Computed values

Crystal & Space group & System & lab value & Functional & V/N [A^3/atom] \\
\hline
CsRb2I3 & P-3m1, #164 & - & - & DFT (PBE) & 47 \\
zinc-blende GaP & - & under 1 GPa pressure & GaP (F-43m) at ambient pressure: volume 20.24 Å³/atom (diffraction) & PET-OMat-S (machine-learned potential) & 21 \\
GaInN2 & I-42d & - & - & PET-OMat-S (machine-learned potential) & 14 \\
wurtzite AlN & P63mc, #186 & under 1.5 GPa pressure & AlN (P63mc) at ambient pressure: volume 10.43 Å³/atom (diffraction) & DFT (PBEsol) & 10 \\